Pd3RbKTe4 [Fdd2] was studied in MACE-MPA-0 (machine-learned potential), where its mean atomic volume equals 31.3 Å³/atom.
Within PBE, δ-WN [P-6m2] is found to have a mean atomic volume of 10.4 Å³/atom. When it is measured, the volume is 10.23 Å³/atom (diffraction).
Within r²SCAN+D3(BJ), NbS2Br2 [P-1] is found to have a mean atomic volume of 24.3 Å³/atom.
Within SevenNet-l3i5 (machine-learned potential), Hg3SSeTe [P3m1] is found to have a mean atomic volume of 31.6 Å³/atom.
Within PET-MAD-S 1.6 (machine-learned potential), PbSn2S3 [P-3m1] is found to have a mean atomic volume of 25.5 Å³/atom.
ordered Sc0.125Ga0.125Al0.75N [P1] was studied in PET-OMAD-S (machine-learned potential), where its mean atomic volume equals 11.0 Å³/atom.
Within CHGNet 0.3.0 (machine-learned potential), BiVO4 (bismuth vanadate) [P4/nbm] is found to have a mean atomic volume of 13.0 Å³/atom. In the lab, BiVO4 (Pbcn) shows a volume of 13.46 Å³/atom (diffraction).
Within PBE, In2Sc2YN5 [C2/m] is found to have a mean atomic volume of 12.7 Å³/atom.